DFT results

When magnesium germanium phosphide (MgGeP₂) (P4₁2₁2, #92) is calculated with r2SCAN, the formation energy from the elements is -0.33 eV atom⁻¹.
We ran RPBE against the same mixture on B₂CNi₂Pa (I4/mmm, #139) (compare: mixture) and found that its RPBE energy relative to the mixture of competing phases is -7 meV atom⁻¹.
When Hg₁₅Mn₂O₃ (C2/m, #12) is calculated with r2SCAN, the formation energy from the elements is -0.46 eV atom⁻¹.
We ran r2SCAN on BeHfIr₂ (Fm-3m, #225) and found that its average volume per atom is 14.5 Å3/atom.
When sarcopside-type nickel(II) phosphate is calculated with r2SCAN+U, the average volume per atom is 10.7 Å3/atom. As measured, it has a volume of 10.65 Å³/atom (diffraction).
We ran r2SCAN on Mg₅Mn₅Ni₂O₇ (P4/mmm, #123) and found that its formation energy from the elements is -1.98 eV atom⁻¹.
When LuP₂Sm (R-3m, #166) is calculated with r2SCAN, the average volume per atom is 22.8 Å3/atom.
We ran PBEsol on CdNa₂RaSb₂ (Pmc2₁, #26) and found that its ρ is 5.51 g/cm^3 and its DOS at the Fermi level is 0.00 per eV per atom.
We ran PBE on Li₂Mg (P6/mmm, #191) and found that its calculated band gap is 0.00 eV.
We ran r2SCAN on GeLi₄Se₄ (Fmm2, #42) and found that its ρ is 3.47 g/cm^3, its energy relative to competing phases is 67 meV atom⁻¹ and its cohesive energy of the solid is 3.29 eV atom⁻¹.
When rock-salt LaTe (Fm-3m) is calculated with PBE, the ρ is 6.48 g/cm^3, the energy relative to competing phases is -167 meV atom⁻¹, the cohesive energy of the solid is 4.91 eV atom⁻¹ and the DOS at the Fermi level is 0.77 per eV per atom. Experiment gives LaTe (Fm-3m) a density of 6.68 g/cm³ (cubic, theoretical density).
We ran r2SCAN+rVV10 on CdP₂Zn₂ (P-3m1, #164) and found that its total magnetic moment per atom is 0.00 μB/atom.
When Ag₂Rb₂SiTe₄ (Ccce, #68) is calculated with r2SCAN+rVV10, the ρ is 5.24 g/cm^3, the energy relative to competing phases is 5 meV atom⁻¹ and the cohesive energy of the solid is 3.11 eV atom⁻¹.
We ran PBE on Bi₂O₂Se₃Sr₂ (C2/m, #12) and found that its calculated Eg (direct) is 1.26 eV.
We ran PBE on Ge₃NaP₃ (Pmc2₁, #26) and found that its formation energy from the elements is -0.19 eV atom⁻¹.
When BC₄N₄Rh (I-4m2, #119) is calculated with r2SCAN, the average volume per atom is 17.8 Å3/atom.
We ran r2SCAN on GdPdAuIn (F-43m) and found that its average volume per atom is 20.5 Å3/atom.
When silicon nitride (Si₃N₄) (P2/m, #10) is calculated with r2SCAN, the formation energy from the elements is -1.23 eV atom⁻¹. Experiment gives Si3N4 (phase not stated) a formation enthalpy of -787.8 kJ/mol (298.15 K).
When Bi₂O₆Zn (P4₂/mnm, #136) is calculated with LDA, the formation energy from the elements is -1.21 eV atom⁻¹.
We ran r2SCAN on Fe3B2 (Immm) and found that its formation energy from the elements is -0.17 eV atom⁻¹.
When tellurium chloride pentafluoride (TeClF₅) (P-1, #2) is calculated with r2SCAN+D4, the ρ is 3.50 g/cm^3.
We ran r2SCAN+U on CoFeO₅V (C2/m, #12) and found that its degree of spin polarisation of a current flowing in the best direction is 0.0 %, its maximal altermagnetic spin-splitting energy is 0.00 eV, its average altermagnetic (AM) splitting of opposite-spin bands is 0.000 eV and its energy of the lowest non-altermagnetic order relative to the lowest altermagnetic order is -29.5 meV per magnetic atom.
When CaCoO3 (Fdd2) is calculated with r2SCAN, the largest atom-resolved magnetic moment is 0.81 Bohr magnetons, the magnetization is 0.00 T and the energy advantage of parallel spin alignment over the best alternative arrangement is -15 meV per magnetic atom.
We ran PBE on BrH₃Mg₂O₃ (R-3m, #166) and found that its calculated band gap is 4.56 eV.
We ran PBE on AuInK₄Sn₃ (Cc, #9) and found that its total magnetic moment per atom is 0.00 μB/atom.
When Ag₂BaS₄Zr (I222, #23) is calculated with HSE06, the calculated Eg (direct) is 1.97 eV.
We ran HSE06 on cadmium hydroxide (Cd(OH)₂) (Imm2, #44) and found that its calculated Eg (direct) is 3.39 eV.
We ran PBE on YCr2Ge2 (I4/mmm) and found that its formation energy from the elements is -0.38 eV atom⁻¹.
We ran r2SCAN on Cu₂LuO₄ (I4₁/a, #88) and found that its bulk modulus is 183 GPa.
We ran PBEsol+DMFT at 600 K with a fixed double counting, paramagnetic on Co₂In₆Mn₃Rb (P6/mmm, #191) (double counting: fixed, kelvin: 600) and found that its DMFT gap in the paramagnetic phase is 0.0 eV, its largest dynamically screened local magnetic moment along a single axis in the paramagnetic phase (DMFT) is 3.7 Bohr magnetons and its largest instantaneous local magnetic moment along one axis from DMFT is 3.81 Bohr magnetons.
We ran r2SCAN on CaGa₄ (C2/m, #12) and found that its ρ is 5.34 g/cm^3, its energy relative to competing phases is -27 meV atom⁻¹, its cohesive energy of the solid is 3.11 eV atom⁻¹ and its DOS at the Fermi level is 0.15 per eV per atom.
We ran r2SCAN+rVV10 on HfKLuO₆Pt (R3, #146) and found that its average volume per atom is 12.5 Å3/atom.